Simulation summary

At the LDA level, aluminum arsenate (AlAsO4) (C2221, orthorhombic) (-3% equibiaxial strain in (001)) shows a directionally averaged hole effective mass (harmonic mean) of 2.574 m0. At the optB88-vdW level, trinickel aluminide (Ni3Al) (Cmmm, orthorhombic) (remark: doubtful) shows a mean carrier speed at the Fermi energy of 2.315 10⁵ m/s. At the PBEsol level, Ti3GeO (Cmcm, orthorhombic) (at the lattice parameters of Zr3GeO) shows a density of states N(E) averaged over approximately E_F ± 0.2 eV of 0.889 states/eV per atom. At the r²SCAN+rVV10 level, C24H18N6 (P-1, triclinic) (0.5 GPa) shows a calculated minimum direct energy gap of 0.224 eV. According to PBE0-1/3+SOC, C6H4F8N2O6 (P-1, triclinic) has a calculated minimum direct energy gap of 8.150 eV. According to rMS-RPBEl, Ta2Co7 (C2/m, monoclinic) has a net magnetization of 0.88 μB/atom. According to r²SCAN+D3(BJ), BaCuBiS3 (P21/m, monoclinic) (+1.5% axial strain in the [010] direction) has a calculated minimum direct energy gap of 1.067 eV. When Zr3Sn (A15, Pm-3n) is measured, the band gap is 0 eV (a metal, no gap). According to HSE06, Zr3Sn (P63/mmc) has a calculated bandgap of 0.00 eV. At the SCAN+rVV10 level, carbon ditelluride (CTe2) (R-3c, rhombohedral) (remark: doubtful: it includes the strain energy of another functional's geometry) shows an E_f of 1.21 eV atom⁻¹. According to LDA, rhombohedral selenium (R-3, rhombohedral) (3 GPa) has an effective mass of electrons of 0.27 m0. According to PBEsol, NbCr3Al2C2 (P3m1) has an atomic volume of 11.7 A^3/atom. As measured, unstrained Ag3CuS2 (room-temperature tetragonal, I41/amd) has a band gap of 1.05 eV (powder, 300 K, diffuse reflectance). At the HSE06 level, Ag3CuS2 (I41/a, tetragonal) (-0.8% equibiaxial strain in (001)) shows a calculated minimum direct energy gap of 1.963 eV and a median ħω of optical transitions of 4.945 eV. At the r²SCAN level, Rh4CoSi2 (R-3m, rhombohedral) shows a density of states N(E) averaged over approximately E_F ± 0.2 eV of 0.489 states/eV per atom, a spin polarisation near the Fermi level of -14.68 %, a G_VRH of 86.06 GPa, an E_VRH of 229.3 GPa, a C11 of 339.9 GPa and a C12 of 186.9 GPa. At the optPBE-vdW level, CrMnSb2O8 (Cmmm) (+1.5% shear strain between [010] and [100]) shows a net magnetization of 0.57 μB/atom. According to r²SCAN+D3(BJ), C12H14Ru (P212121, orthorhombic) (3 GPa) has a calculated bandgap of 3.18 eV. At the PBEsol level, SrTiPb2O6 (P4mm, tetragonal) shows a calculated bandgap of 0.70 eV. At the PET-OMAD-S (machine-learned potential) level, V3Mo4 (I4/mmm, tetragonal) (remark: without LO-TO splitting) shows a highest-frequency Γ mode without LO–TO splitting of 292 1/cm. At the MS2 level, Sn4GeSe5 (I4, tetragonal) shows an effective mass of electrons of 0.16 m0. According to PBEsol+DMFT, MnCu5 (Cmmm, orthorhombic) (at the lattice parameters of MnNi5) has a maximum long-time d-shell magnetic moment in the paramagnetic phase of 3.332 μB and a largest instantaneous d-electron local moment of 3.496 μB. According to HSE06, Zr3Ta3Ir2 (Pmm2, orthorhombic) has an E_f of -0.50 eV atom⁻¹. At the r²SCAN level, Fe5Al3 (Cmmm, orthorhombic) (-1.5% axial strain in the [001] direction) (remark: doubtful: it relaxed to a cell whose proportions differ from the given one's by over 8%) shows an atomic volume of 12.4 A^3/atom. According to r²SCAN, SrCdYTaO6 (F-43m, cubic) (at the lattice parameters of SrMgYTaO6) (remark: doubtful: two programs disagree under PBEsol) has an effective mass of electrons of 0.71 m0. According to LDA, Mo2Se3Te (P-6m2, hexagonal) has an effective mass of electrons of 0.54 m0. According to r²SCAN+D3(BJ), krypton (Kr) (Fm-3m, cubic) (1.5 GPa) has an atomic volume of 37.2 A^3/atom. At the r²SCAN level, RuTiTaO6 (P42nm, tetragonal) shows an atomic volume of 11.0 A^3/atom. At the PBEsol level, Hf3Ru4Zn (R-3m) shows a minimum optical phonon frequency ω_min at the Γ point (imaginary modes negative) of 96.21 1/cm. At the mBJ level, potassium ferrate (K2FeO4) (Cmcm, orthorhombic) shows a net magnetization of 0.29 μB/atom. At the rev-vdW-DF2 level, sodium tin bromide (NaSnBr3) (P1, triclinic) shows an E_f of -1.30 eV atom⁻¹. At the PBEsol level, Fe2Co2Cu5Au3 (Cm) (on the lattice of Fe2Co2Ni5Au3) shows a density of states N(E) averaged over approximately E_F ± 0.4 eV of 0.672 states/eV per atom, a spin polarisation near the Fermi level of -54.71 % and a maximum site-projected spin moment of 2.743 μB. At the HSE06 level, Sr2ZrTiO6 (C2/m, monoclinic) (remark: doubtful) shows a directionally averaged hole effective mass (harmonic mean) of 1.801 m0. At the RPA@r²SCAN level, HfLi4Zn (F-43m, cubic) shows an E_f of 0.25 eV atom⁻¹. At the LDA level, Cs2NiF4 (I4/mmm) shows a calculated bandgap of 0.95 eV.